DFT results

When NbO6Pb2Sc (space group P4/mmm) is calculated with optB86b-vdW (remark: doubtful: it includes the strain energy of another functional's geometry), the enthalpy of formation is -2.45 eV atom⁻¹.

We ran DFT-PBE on AgAs4LiNd2 (space group P-4m2) and found that its enthalpy of formation is -0.90 eV atom⁻¹.

When zinc-blende CdS (space group F-43m) is calculated with SevenNet-0+D3(BJ) (machine-learned potential), the enthalpy of formation is -0.68 eV atom⁻¹. Measurements on it find a formation enthalpy of -147.6 kJ/mol (powder, 298 K, oxide melt drop solution calorimetry).

When Cd6SSe5 (space group Cm) is calculated with DFT (LDA), the enthalpy of formation is -0.55 eV atom⁻¹.

We ran MS2 on zinc-blende cadmium telluride (remark: doubtful: it includes the strain energy of another functional's geometry) and found that its enthalpy of formation is -0.40 eV atom⁻¹. Measurements on it find a formation enthalpy of -92.5 kJ/mol (single crystal, 298 K).

We ran DFT-PBEsol on IrPdGe (space group P4/nmm) and found that its enthalpy of formation is -0.25 eV atom⁻¹.

When Co2NiPd (space group P21/m) is calculated with DFT-PBEsol, the enthalpy of formation is 0.04 eV atom⁻¹.

When GaN4Sc2Y (space group R-3m) is calculated with DFT-PBEsol, the enthalpy of formation is -1.49 eV atom⁻¹.

We ran MACE-MPA-0 (machine-learned potential) on Li2MgNb2O7 (space group I4/mmm) and found that its enthalpy of formation is -2.48 eV atom⁻¹.

When ordered AsSbSe0.5Te2.5 (space group Cm) is calculated with DFT (LDA) (remark: doubtful: it includes the strain energy of another functional's geometry), the enthalpy of formation is -0.03 eV atom⁻¹.

We ran PBE+D3 on α-quartz silica (remark: doubtful: it includes the strain energy of another functional's geometry) and found that its enthalpy of formation is -2.88 eV atom⁻¹. Measurements on it find a formation enthalpy of -217.5 kcal/mol (α-quartz, rotating-bomb calorimetry).

We ran MACE-MPA-0 (machine-learned potential) on NaNbO3 (space group Amm2) and found that its enthalpy of formation is -2.57 eV atom⁻¹. Measurements on NaNbO3 (Pbcm) find a formation enthalpy of -1315.9 kJ/mol (298 K).

When double perovskite Ba2ScNbO6 (space group Fm-3m) is calculated with SevenNet-l3i5 (machine-learned potential), the enthalpy of formation is -3.07 eV atom⁻¹.

We ran DFT (LDA) on Ge7Ta6W (space group C2/m) and found that its enthalpy of formation is 0.04 eV atom⁻¹.

When Cu3Ir (space group Cmmm) is calculated with MACE-MPA-0 (machine-learned potential), the enthalpy of formation is 0.07 eV atom⁻¹.

We ran SevenNet-l3i5 (machine-learned potential) on CrMnSb2 (space group Pnnm) and found that its enthalpy of formation is -0.03 eV atom⁻¹.

We ran DFT-PBE on Al4GaN6Sc (space group Cm) (remark: doubtful: it includes the strain energy of another functional's geometry) and found that its enthalpy of formation is -1.40 eV atom⁻¹.

We ran DFT-PBEsol on RbCoF3 (space group Pm-3m) and found that its enthalpy of formation is -2.13 eV atom⁻¹.

When HgPbSTe (space group R3m) is calculated with SCAN (remark: doubtful: it includes the strain energy of another functional's geometry), the enthalpy of formation is -0.14 eV atom⁻¹.

When In2NSb (space group P3m1) is calculated with DFT (LDA), the enthalpy of formation is 0.21 eV atom⁻¹.

We ran PET-OMat-S (machine-learned potential) on AlC4SiV6 (space group P-6m2) and found that its enthalpy of formation is -0.55 eV atom⁻¹.

We ran DFT (LDA) on SnZnO2 (space group P4mm) and found that its enthalpy of formation is -1.33 eV atom⁻¹.

When CHfNV (space group P4/mmm) is calculated with DFT-PBE, the enthalpy of formation is -0.92 eV atom⁻¹.

We ran DFT-PBE on HfNbSi4Ti2 (space group Pmm2) and found that its enthalpy of formation is -0.46 eV atom⁻¹.

When ordered Ba0.5Sr0.5Zr0.5Hf0.5O3 (space group F-43m) is calculated with DFT-PBE, the enthalpy of formation is -3.35 eV atom⁻¹.

When Sb2Te3 (antimony telluride) (space group R-3m) is calculated with DFT (LDA) (remark: doubtful: it includes the strain energy of another functional's geometry), the enthalpy of formation is -0.11 eV atom⁻¹. Measurements on it find a formation enthalpy of -56.5 kJ/mol, or -0.117 eV/atom (rhombohedral, 298 K).

We ran DFT (LDA) on C3Ge4Si4Sn3 (space group R3m) (remark: doubtful: it includes the strain energy of another functional's geometry) and found that its enthalpy of formation is 0.39 eV atom⁻¹.

We ran DFT-PBEsol on HfSi4TaZr2 (space group Pmm2) and found that its enthalpy of formation is -0.51 eV atom⁻¹.

We ran MACE-MPA-0 (machine-learned potential) on PdSb (palladium antimonide) (space group Fm-3m) and found that its enthalpy of formation is -0.25 eV atom⁻¹.

We ran vdW-DF-cx on AuAg9InBi (space group Pm) and found that its enthalpy of formation is 0.01 eV atom⁻¹.

When ordered AlP0.25As0.75 (space group Amm2) is calculated with DFT-PBEsol, the enthalpy of formation is -0.46 eV atom⁻¹.

We ran DFT (LDA) on GeS4Sb2 (space group R3m) and found that its enthalpy of formation is -0.29 eV atom⁻¹.